{"formula": "Ba3NbFe2S9", "sg": "P-3m1, trigonal", "case": "pressurized to 1 GPa", "xc": "r²SCAN", "(V − V_0)/V_0 [%]": -1.456}
{"formula": "CdPd5Zn2", "sg": "I4/mmm, tetragonal", "xc": "r²SCAN", "density [g/cm3]": 10.65, "mean nearest-neighbor separation [Å]": 2.698, "lattice constant a [Å]": 6.270, "lattice parameter c [Å]": 6.150, "⟨d⟩ from the Pd site to its 14 NNs [Å]": 2.877}
{"formula": "NpPd2Si2", "sg": "I4/mmm, tetragonal", "case": "biaxial ε_∥ = +1.2%, (110) plane", "xc": "HSE06", "remark": "not the ground state", "density of states within about 0.2 eV of the Fermi energy [states/eV per atom]": 0.479, "spin polarization near E_F [%]": -7.69, "strain-induced change in total energy [meV atom⁻¹]": 3.306, "mean in-plane stress σ_∥ (positive = tensile) [GPa]": 2.121}
{"formula": "Mg2LaZnAs3", "sg": "P63/mmc, hexagonal", "case": "at the lattice parameters of Mg2LaZnP3", "xc": "PBEsol", "calculated VBM–CBM gap [eV]": 0.23}
{"formula": "ZrSn3S5Te3", "sg": "P3m1, trigonal", "case": "pressurized to 0.5 GPa", "xc": "LDA", "density of states within about 0.4 eV of the Fermi energy [states/eV per atom]": 0.269}
{"formula": "Ba2AgLiTe2F2", "sg": "P-4m2, tetragonal", "xc": "PBEsol", "remark": "without LO-TO splitting", "top zone-centre optical mode [cm-1]": 320}
{"formula": "CsScMgF6", "sg": "P312, trigonal", "xc": "PBEsol", "cell volume per atom [Å³ per atom]": 18.2}
{"formula": "Ti3ZrBi2P2", "sg": "P-6m2, hexagonal", "case": "pressurized to 2.5 GPa", "xc": "HSE06", "calculated VBM–CBM gap [eV]": 0.00}
{"formula": "HfV2SnS8", "sg": "P2/m, monoclinic", "case": "at the lattice parameters of TiV2SnS8", "xc": "HSE06+D3(BJ)", "net magnetic moment μ [μ_B/atom]": 0.17}
{"formula": "Be8ZrTa3", "sg": "Fmmm", "xc": "r²SCAN", "formation energy [eV/atom]": -0.21}
{"formula": "TiGaO3", "sg": "R3c, rhombohedral", "xc": "r²SCAN", "net magnetic moment μ [μ_B/atom]": 0.20}
{"formula": "Mg2HgSSe2", "sg": "Cmc21", "xc": "PBEsol", "cell volume per atom [Å³ per atom]": 25.8}
{"formula": "Pd8Cd", "sg": "I4/mmm, tetragonal", "xc": "GFN1-xTB (tight binding)", "cell volume per atom [Å³ per atom]": 16.0}
{"formula": "In6C3N2", "sg": "R-3m, rhombohedral", "xc": "vdW-DF-cx", "density of states within about 0.4 eV of the Fermi energy [states/eV per atom]": 0.106}
{"formula": "CrMnAl2", "sg": "P4/mmm, tetragonal", "xc": "PBEsol+DMFT", "largest local d moment surviving at long times in the paramagnet [Bohr magnetons]": 2.338, "max. d-shell μ_inst [Bohr magnetons]": 2.815}
{"formula": "Sr4Sb2Se", "sg": "I4/mmm", "xc": "r²SCAN", "hole eff. mass (directional harmonic avg.) [m₀]": 0.345}
{"formula": "Zr3GeO8", "sg": "I-42m, tetragonal", "case": "-1.6% uniaxial deformation along [001]", "xc": "rigid-ion Morse (force field)", "cell volume per atom [Å³ per atom]": 11.0, "experimental value": "unstrained Zr3GeO8 (I-42m): volume = 10.91 Å³/atom (diffraction)"}
{"formula": "ZrIrGa5", "sg": "P4/mmm, tetragonal", "case": "biaxial ε_∥ = -2%, (001) plane", "xc": "r²SCAN", "density of states within about 0.2 eV of the Fermi energy [states/eV per atom]": 0.321, "mean in-plane stress σ_∥ (positive = tensile) [GPa]": -4.152}
{"formula": "Sr4CuAuBi2", "sg": "P4/mmm, tetragonal", "xc": "vdW-DF3-opt2", "incompressibility [GPa]": 38}
{"formula": "Mn2RuAuSb2", "sg": "P-4m2, tetragonal", "case": "+3% uniaxial deformation along [110]", "xc": "PET-OMat-S (machine-learned potential)", "strain-induced change in total energy [meV atom⁻¹]": 3.609, "σ_uniaxial (tensile > 0) [GPa]": 1.936}
{"formula": "Ga2TeSe", "sg": "P-6m2, hexagonal", "xc": "rev-vdW-DF2", "cell volume per atom [Å³ per atom]": 27.7}
{"formula": "CuAuIn", "sg": "Imma", "xc": "PET-OMat-S (machine-learned potential)", "wavenumber of the lowest-lying optical phonon at the Brillouin zone centre (negative if imaginary) [cm-1]": -29.66}
{"formula": "ZrTiGe2Se2", "sg": "P4mm, tetragonal", "xc": "LDA", "calculated VBM–CBM gap [eV]": 0.00}
{"formula": "Fe3Co2", "sg": "P-3m1, trigonal", "case": "biaxial ε_∥ = -3%, (0001) plane", "xc": "PBEsol+DMFT", "calculated VBM–CBM gap [eV]": 0.00}
{"formula": "HfV3O6", "sg": "R-3", "case": "-2.4% biaxial strain in the (0001) plane", "xc": "r²SCAN", "strain-induced change in total energy [meV atom⁻¹]": 12.85, "mean in-plane stress σ_∥ (positive = tensile) [GPa]": -7.013}
{"formula": "ScHf2VC4", "sg": "P2/m, monoclinic", "xc": "r²SCAN", "⟨d⟩ from the V site to its 6 NNs [Å]": 2.194}
{"formula": "magnesium ditelluride", "sg": "R-3m, rhombohedral", "xc": "PBEsol", "cell volume per atom [Å³ per atom]": 32.3, "experimental value": "MgTe2 (Pa-3): volume = 28.89 Å³/atom (diffraction)"}
{"formula": "BeNaAgSiSe4", "sg": "I-4, tetragonal", "case": "I-4 ordering, 33% unlike pairs", "xc": "PET-OMat-S (machine-learned potential)", "formation energy [eV/atom]": -0.51}
{"formula": "indium monosulfide", "sg": "P63/mmc, hexagonal", "case": "pressurized to 2 GPa", "xc": "LDA", "calculated VBM–CBM gap [eV]": 0.66, "experimental value": "InS (β, orthorhombic, Pnnm) at ambient pressure: band gap = 2.07 eV (indirect)"}
{"formula": "tetragonal spinel ZnV2O4", "case": "pressurized to 4 GPa", "xc": "HSE06", "highest spin moment of any atom [Bohr magnetons]": 1.813, "experimental value": "ZnV2O4 (I41/amd) at ambient pressure: ordered moment = 0.65 μB (for V, 1.8 K, neutron powder diffraction)"}
{"formula": "NbAg5", "sg": "P4/mmm, tetragonal", "case": "at the lattice parameters of ZrAg5", "xc": "WC", "density of states within about 0.2 eV of the Fermi energy [states/eV per atom]": 0.543}
{"formula": "CdZnSi2O6", "sg": "P3m1, trigonal", "xc": "mBJ", "calculated min. direct gap [eV]": 1.523}